SrRhZn (100) (P4/nmm, tetragonal), film 6.7 angstroms in thickness / HSE (remark: doubtful) / electron work function 3.17 eV
TiNb5Mo6 (Immm), (001) surface, 6.8 Å film / HISS / electron work function 4.84 eV
TiV5 (100) (Cmmm, orthorhombic), film 10.8 angstroms in thickness / PET-OMat-S (machine-learned potential) / γ_surf 2.12 J/m2
Mg12InSn3 (P4/mmm), neutral Mg vacancy (site 5 of 5), 32-atom cell / r²SCAN+rVV10 (remark: doubtful) / density of states within about 0.4 eV of the Fermi energy 0.335 states/eV per atom
SrTiSn3 (P63/mmc, hexagonal) / SevenNet-l3i5 (machine-learned potential) / C44 13.25 GPa / Poisson's ratio (Hill) 0.357 / longitudinal acoustic velocity (polycrystalline average) 3.317 km s⁻¹ / transverse wave speed cT in a polycrystalline solid 1.564 km s⁻¹ / elastic Debye temperature θD 175.8 K
Y4CSn2 (I4/mmm, tetragonal), neutral Vac_{Sn} center, 35-site supercell, all Δμ = 0 relative to the elemental phases / r²SCAN+D3(BJ) / defect formation energy 4.01 eV
Mo2SSeTe2 (Cm), sheet, 1 layer / SCAN+rVV10 (remark: doubtful: it includes the strain energy of another functional's geometry) / heat of formation -0.48 eV atom⁻¹
Ru9Ir7 (P3m1), Pd substituting for Ru (site 7 of 9), 11.1% Pd / r²SCAN / a-axis length 2.719 Å / lattice parameter c 34.76 Å / average distance from the dopant site to its 12 nearest neighbors 2.744 Å / ΔV_atom/V_atom 0.655 %
NbNi2Zn3 (110) (P4/mmm, tetragonal), film 8.1 angstroms in thickness / GGA-PBEsol / electron work function 4.56 eV
HfTi4C2N3 (001) (C2/m, monoclinic), film 14.5 angstroms in thickness / r²SCAN+SOC (remark: doubtful: it includes the strain energy of another functional's geometry) / γ_surf 2.51 J/m2
Ca2Pd3 (P4/mbm) / GGA-PBEsol (remark: doubtful: the cell is unstable against strain in DFT) / C11 73.48 GPa / C12 126.7 GPa / C13 53.86 GPa / C33 110.3 GPa / C44 28.97 GPa
LaRhSn5 (P4/mmm, tetragonal), neutral Rh_{La} center, simulation box of 28 atoms / optB86b-vdW / density of states within about 0.4 eV of the Fermi energy 0.460 states/eV per atom
CdCl2 (R-3m, rhombohedral) / rev-vdW-DF2 / average electron effective mass 0.35 m₀
FeSi-type RuSi / r²SCAN / calculated largest energy gap near the Fermi level 0.291 eV / calculated gap between the highest occupied and lowest unoccupied levels 0.291 eV [lab value: band gap = 0.26 eV (electrical transport)]
MnAsS4, Si_{As} center in a sheet, site fraction 1/6 / r²SCAN / a-axis length 3.390 Å / b lattice parameter 5.920 Å / height difference Δz between the highest and lowest atoms 2.729 Å / average distance from the dopant site to its 6 nearest neighbors 2.311 Å / ΔA_atom/A_atom -0.750 %
CaPt2In (10-10) (P63/mmc, hexagonal), film 11.8 angstroms in thickness / r²SCAN / γ_surf 1.31 J/m2
CrFe3Ir4 (I4/mmm, tetragonal) / BEEF-vdW (remark: doubtful: it includes the strain energy of another functional's geometry) / heat of formation -0.05 eV atom⁻¹
HgZn2Te3 (Cm), neutral Hg vacancy (site 1 of 2), 36-atom cell / r²SCAN / mean radial displacement of the defect's first coordination shell (positive outward) -0.242 Å / maximum host-atom displacement Δr_max 0.293 Å
La5NS4 (010) (R-3m, rhombohedral), film 7.9 angstroms in thickness / BLYP / density of states within about 0.2 eV of the Fermi energy 0.661 states/eV per atom
ordered Sb2S0.5Te2.5 (C2/m, monoclinic), sheet, layer number N = 1 / r²SCAN+D3(BJ) / calculated minimum direct energy gap 0.937 eV
ScAg4 (I4/m) / SevenNet-0 (machine-learned potential) / volume 18.5 Å³/atom [lab value: volume = 17.58 Å³/atom (diffraction)]
CuAgHgSiSe2Te2 (Aem2, orthorhombic) / HSE / calculated energy gap 1.24 eV
MgLa2Ir3Ge4 (P-4m2), In substituting for Mg, 1 in 4 / AM05 / density of states within about 0.4 eV of the Fermi energy 0.594 states/eV per atom
LiCd2GaSeS3 (Cm) / MACE-MPA-0 (machine-learned potential) / heat of formation -0.82 eV atom⁻¹
ordered Hf0.75Ti0.25S1.25Se0.75 (Cm, monoclinic), Sb_{Se} center (next to 2 Hf and 1 Ti), site fraction 1/9 / r²SCAN+D3(BJ) (remark: doubtful) / substitutional energy 2.72 eV
Fr4TeO5 (I4), Nb substituting for Te, 1 in 4 / HSE (remark: doubtful: the cell's symmetry or starting geometry may have kept it from a lower structure) / calculated largest energy gap near the Fermi level 1.591 eV / calculated gap between the highest occupied and lowest unoccupied levels 1.177 eV / largest on-site spin moment 0.272 μ_B
HfMnPd14 (P4/mmm, tetragonal), neutral Hf_{Pd} center (site 2 of 5), 32-site supercell, all Δμ = 0 relative to the elemental phases / GGA-PBEsol / defect formation energy -3.25 eV
CaMg8Al4 (C2/m, monoclinic), neutral Al_{Mg} center (14-fold site), 26-site supercell, all Δμ = 0 relative to the elemental phases / HSE (remark: doubtful: it includes the strain energy of another functional's geometry) / defect formation energy 0.15 eV
Mo2C (Pnnm, orthorhombic) / r²SCAN+SOC (remark: doubtful: it includes the strain energy of another functional's geometry) / heat of formation -0.17 eV atom⁻¹ [lab value: Mo2C (phase not stated): formation enthalpy = -10.9 kcal/mol (298 K)]
CaCuO2 (P4/mmm), Pt substituting for Ca, 1 in 8 / GGA-PBEsol / substitutional energy 7.37 eV
K2AgAuC4 (Pmmm, orthorhombic) / HSE (remark: doubtful) / harmonic average of the effective mass of holes over crystal directions 0.757 m₀
TiMn2Ge (Fm-3m, cubic), Mg_{Ti} center, site fraction 1/8 / r²SCAN (remark: doubtful) / substitutional energy 0.96 eV